Compound, Symmetry, System, measured, Theory, Remark, Result
K2CaI4, C2/m, -, -, GGA-PBEsol, -, bulk modulus 12 GPa
orthorhombic O₄SiTi, Cmmm, -, -, mBJ, -, hole mass (harmonic mean over directions) 1.926 m_e
Lu2C3N6, R-3c, on the lattice of Sc2C3N6, unstrained Lu2C3N6 (R-3c): highest zone-centre phonon 2080 cm⁻¹ (infrared), SevenNet-l3i5 (machine-learned potential), without LO-TO splitting, top optical phonon 2394 cm-1
tetragonal AuCaSnZn₂, I4mm, -, -, SevenNet-l3i5 (machine-learned potential), -, volume 22.1 Å³/atom
tetragonal Ca₄Cd, I4/m, -, -, LDA, -, energy of formation -0.15 eV/atom
tetragonal Al₂Se₂Te, I4₁md, -, -, GGA-PBEsol, doubtful, hole mass (harmonic mean over directions) 0.518 m_e
monoclinic Ag₂Br₄Cl₂Hf, C2/m, -, -, GGA-PBEsol, without LO-TO splitting, top optical phonon 290 cm-1
rhombohedral B₂Ga₂N₃Sb, R3m, -, -, vdW-DF2, -, volume 13.1 Å³/atom
MgBi2Te4, R-3m, +1.2% shear strain between [0001] and [1-100], -, rVV10, without LO-TO splitting, top optical phonon 191 cm-1
orthorhombic BiCa₂Cd₂K₄Sb₃, Fmm2, -, -, GGA-PBEsol, doubtful, hole mass (harmonic mean over directions) 0.259 m_e
Ti4TaV3Mn2, Amm2, -, -, HSE, -, density of states within about 0.2 eV of the Fermi level 0.652 states/eV per atom
cubic AgPbSc, F-43m, -, -, r²SCAN, without LO-TO splitting, top optical phonon 184 cm-1
rhombohedral F₆LiNaSn₂, R3, -, -, LDA, -, hole mass (harmonic mean over directions) 2.655 m_e
bismite (Bi₂O₃), -, +0.8% biaxial strain in the (001) plane, "unstrained Bi2O3 (β, tetragonal, P-421c): band gap 2.58 eV", optB88-vdW, -, calculated smallest direct gap 2.542 eV
tetragonal BaEu₃Zn₂, P4mm, -, -, GGA-PBEsol, -, lowest optical phonon at the zone centre (negative if imaginary) 36.18 cm⁻¹
rhombohedral GaIn₃S₂Se₂, R3m, -, -, MGGAC, doubtful, mean electron mass 0.20 m_e